DFT results

| Compound | Space group | Case | Theory | Result | experiment |
|---|---|---|---|---|---|
| Rb2MnF6 | P-3m1 | - | DFT (PBE) | magnetization M 0.00 μ_B/atom | - |
| CaSiO3 | Imma | - | DFT (r2SCAN) | D_calc 4.24 g/cm3; energy relative to competing phases 194 meV per atom; cohesive energy (E_coh) 6.14 eV atom⁻¹ | CaSiO3 (phase not stated): density 2.92 g/cm³ |
| CeIr2ZnSi | P4/nmm | - | DFT (PBE) | E_f -0.85 eV atom⁻¹ | - |
| SbSeCl9 | C2/m | - | r2SCAN+D4 | computed Eg (direct) 2.00 eV | - |
| SrAs2O6 | P-31m | - | DFT (PBE) | D_calc 4.76 g/cm3; energy relative to competing phases -83 meV per atom; cohesive energy (E_coh) 4.67 eV atom⁻¹ | - |
| YSi3N5 | P21 | - | DFT (PBE) | magnetization M 0.00 μ_B/atom | - |
| Na3Co3Ge2O10 | C2/m | - | DFT (r2SCAN) | incompressibility 117 GPa | - |
| Cs2ZnMnF6 | Fm-3m | - | DFT (r2SCAN) | D_calc 5.34 g/cm3; energy relative to competing phases 16 meV per atom; cohesive energy (E_coh) 4.00 eV atom⁻¹ | - |
| BiSiS3 | R-3 | - | r2SCAN+rVV10 | magnetization M 0.00 μ_B/atom | - |
| rock-salt CsF | - | - | PBEsol, at 300 K with vibrations | PBEsol volume at 300 K including vibrational effects 27.37 Å3/atom | volume 27.11 Å³/atom (diffraction) |
| Li3(CN2)(OCN) | P3m1 | - | hybrid DFT (HSE06) | computed electronic band gap 4.10 eV | - |
| Nb5Pd2B12 | Immm | - | DFT (r2SCAN) | D_calc 7.45 g/cm3; cohesive energy (E_coh) 6.63 eV atom⁻¹; density of states at the Fermi level 0.36 per eV per atom | - |
| Mg4MnTe4S | I-4 | - | r2SCAN+rVV10 | D_calc 3.79 g/cm3; energy relative to competing phases 34 meV per atom; cohesive energy (E_coh) 3.42 eV atom⁻¹ | - |
| GaCr(BO3)2 | R-3 | double counting: following, kelvin: 600 | PBEsol+DMFT at 600 K | relative DMFT spectral weight of the magnetic ions at the poorer gap edge (taken as 0 for no gap or a gap set by a wide band) 71 %; mean long-time local moment on chromium in dynamical mean-field theory 3.0 μ_B | - |
| TiS2 | Ibam | - | r2SCAN+rVV10 | atomic volume 27.1 Å3/atom | TiS2 (C2/m): volume 39.12 Å³/atom (diffraction) |
| NaLiO | R-3 | - | DFT (r2SCAN) | atomic volume 11.1 Å3/atom | - |